First-principles data

crystal	space group	case	theory	remark	average volume per atom [Å³ per atom]	experiment
LiZrPt2	Fm-3m	-	SCAN	-	15.9	-
Al2PSb	P-4m2	-	DFT (PBE)	-	25.1	-
PdAu	R-3m	+0.75% biaxial strain in the (10-10) plane	DFT (PBEsol)	-	16.0	-
Li2CoRhO4	C2/m	-1% biaxial strain in the (100) plane	DFT (PBE)	-	8.8	-
In5GaPAs5	Cm	-	MACE-MPA-0 (machine-learned potential)	-	28.2	-
SnSi5C6	C2	at 20 GPa	GFN1-xTB (tight binding)	-	10.6	-
PbSnP2	R3m	-	PET-OMAD-S+D3(BJ) (machine-learned potential)	-	28.4	-
RuCo	C2/m	+2.25% uniaxial strain along [010]	MACE-MPA-0 (machine-learned potential)	-	12.5	-
HfSiSe	P4/nmm	-	DFT (PBEsol)	-	17.6	volume 18.27 Å³/atom (diffraction)
Pd2Ni6GeSi3	Pm	-	SevenNet-l3i5 (machine-learned potential)	-	12.3	-
Ga6NP5	C222	-	SevenNet-0 (machine-learned potential)	-	19.3	-
CuCl2	P21/c	-	GFN1-xTB (tight binding)	doubtful: it relaxed to a cell whose proportions differ from the given one's by over 8%	19.6	CuCl2 (C2/m): volume 21.92 Å³/atom (diffraction)
Ag2AuSn	P3m1	-	MACE-MPA-0 (machine-learned potential)	-	20.3	-
Ni2Si	Pnma	-	DFT (PBEsol)	-	10.6	volume 10.87 Å³/atom (diffraction)
Ca2GaVO6	Fm-3m	-	PBE+U	-	11.3	-
rutile SnO2	P42/mnm	-2% biaxial strain in the (110) plane	DFT (PBEsol)	-	11.7	unstrained SnO2 (P42/mnm): volume 11.97 Å³/atom (diffraction)
CdZn5O6	P3m1	at 12 GPa	PET-OMat-S (machine-learned potential)	-	12.0	-
wurtzite InSb	P63mc	+2% biaxial strain in the (0001) plane	DFT-LDA	-	34.6	unstrained InSb (F-43m): volume 34.12 Å³/atom (diffraction)
ZnTe2O5	Pbcn	-	MACE-MPA-0 (machine-learned potential)	-	15.3	-
Hg2Cd2SeTe3	Pmmm	-	DFT (PBEsol)	-	26.1	-
Al6P5N	P31m	-1.2% biaxial strain in the (0001) plane	LAK	-	18.2	-
CsMnCl3	R-3m	+1.5% uniaxial strain along [1-100]	PET-OMat-S (machine-learned potential)	not the ground state	29.5	unstrained CsMnCl3 (R-3m): volume 27.94 Å³/atom (diffraction)
Sn2GeSi	R3m	-	PET-OMat-S (machine-learned potential)	-	29.0	-
VW3	Cmmm	+1.6% biaxial strain in the (010) plane	r²SCAN+SOC	-	15.5	-
YAlN2	P3m1	-	RPBE	-	14.7	-
Zr3Si5C8	P-4	-	rSCAN	-	12.4	-
Hf2WVO8	Cmmm	-1% biaxial strain in the (100) plane	r2SCAN meta-GGA	-	11.7	-
Ga4AsSb3	Cm	at 0.5 GPa	DFT (PBEsol)	-	26.9	-
In2SbI	P63mc	-1% biaxial strain in the (0001) plane	PBE+D3(BJ)	-	39.5	-
VTaO4	Cmc21	-	PET-OMat-S (machine-learned potential)	-	12.5	-
Sr2FeWO6	Fm-3m	-	r2SCAN meta-GGA	-	12.5	Sr2FeWO6 (P21/c): volume 12.57 Å³/atom (diffraction)
RbCaInP2	P-4m2	-	DFT (PBE)	-	34.9	-